Th4Ge3S (space group R-3m)
functional: r²SCAN, from the optical spectrum
plasma frequency ωp of the free electrons: 2.93 eV

PdMgTb (space group P-62m)
functional: r²SCAN, from the optical spectrum
plasma frequency ωp of the free electrons: 3.43 eV

Bi4InLa2 (space group P-4m2)
functional: r²SCAN+rVV10, from the optical spectrum
plasma frequency ωp of the free electrons: 4.11 eV

VTi3C4 (space group R-3m)
functional: r²SCAN, from the optical spectrum
plasma frequency ωp of the free electrons: 3.59 eV

MnP-type WP (space group Pnma)
functional: r²SCAN, from the optical spectrum
plasma frequency ωp of the free electrons: 3.65 eV

InNiSb (space group F-43m), wavelength: 633, thickness: 10
functional: r²SCAN, from the optical spectrum
plasma frequency ωp of the free electrons: 5.13 eV

Mo2W (space group Fmmm)
functional: r²SCAN, from the optical spectrum
plasma frequency ωp of the free electrons: 7.92 eV

IrLa4 (space group I4_1/amd)
functional: r²SCAN, from the optical spectrum
plasma frequency ωp of the free electrons: 3.03 eV

GaFe7 (space group I4/mmm)
functional: r²SCAN, from the optical spectrum
plasma frequency ωp of the free electrons: 4.76 eV

Sc3Se3S (space group I4_132)
functional: r²SCAN, from the optical spectrum
plasma frequency ωp of the free electrons: 2.74 eV

ScBaO3 (space group Pm-3m)
functional: r²SCAN, from the optical spectrum
plasma frequency ωp of the free electrons: 2.52 eV

RhTe2 (space group Pa-3)
functional: r²SCAN+rVV10, from the optical spectrum
plasma frequency ωp of the free electrons: 4.01 eV

Al2Ti6C (space group P-3m1)
functional: r²SCAN, from the optical spectrum
plasma frequency ωp of the free electrons: 1.93 eV

Y2CaO2 (space group I4/mmm)
functional: r²SCAN+rVV10, from the optical spectrum
plasma frequency ωp of the free electrons: 3.13 eV

TiHf2N (space group Immm)
functional: r²SCAN, from the optical spectrum
plasma frequency ωp of the free electrons: 3.68 eV

Sn2AgSe3 (space group Immm)
functional: r²SCAN+rVV10, from the optical spectrum
plasma frequency ωp of the free electrons: 3.92 eV

Au2Tm (space group I4/mmm)
functional: r²SCAN, from the optical spectrum
plasma frequency ωp of the free electrons: 5.18 eV

hexagonal NbSi2
functional: r²SCAN, from the optical spectrum
plasma frequency ωp of the free electrons: 3.44 eV
experiment: plasma energy 2.3 eV (Drude fit to optical constants)

W4Ni2C (space group Fd-3m)
functional: r²SCAN, from the optical spectrum
plasma frequency ωp of the free electrons: 3.66 eV

Hf2Se (space group Pnnm)
functional: r²SCAN, from the optical spectrum
plasma frequency ωp of the free electrons: 2.70 eV

GaCoMn (space group P3m1)
functional: r²SCAN, from the optical spectrum
plasma frequency ωp of the free electrons: 2.53 eV

ZnNi3Si2 (space group P1)
functional: r²SCAN, from the optical spectrum
plasma frequency ωp of the free electrons: 3.40 eV

Cr5B3 (space group I4/mcm), wavelength: 430, thickness: 10
functional: r²SCAN, from the optical spectrum
plasma frequency ωp of the free electrons: 4.58 eV

Ta4HfB6 (space group Cmmm)
functional: r²SCAN, from the optical spectrum
plasma frequency ωp of the free electrons: 4.25 eV

SnPdSm (space group Pnma)
functional: r²SCAN, from the optical spectrum
plasma frequency ωp of the free electrons: 3.51 eV

Ti3HgN2 (space group P6_3/mmc)
functional: r²SCAN, from the optical spectrum
plasma frequency ωp of the free electrons: 2.46 eV

La2Te (space group I4/mmm)
functional: r²SCAN, from the optical spectrum
plasma frequency ωp of the free electrons: 3.46 eV

BiHgAs (space group R3m)
functional: r²SCAN, from the optical spectrum
plasma frequency ωp of the free electrons: 2.26 eV

Lu5Ge3 (space group P63/mcm)
functional: r²SCAN, from the optical spectrum
plasma frequency ωp of the free electrons: 2.06 eV

hexagonal V2N
functional: r²SCAN, from the optical spectrum
plasma frequency ωp of the free electrons: 3.52 eV

Pd5B (space group C2/m)
functional: r²SCAN, from the optical spectrum
plasma frequency ωp of the free electrons: 5.32 eV

Al5Ta (space group P6_322)
functional: r²SCAN, from the optical spectrum
plasma frequency ωp of the free electrons: 3.87 eV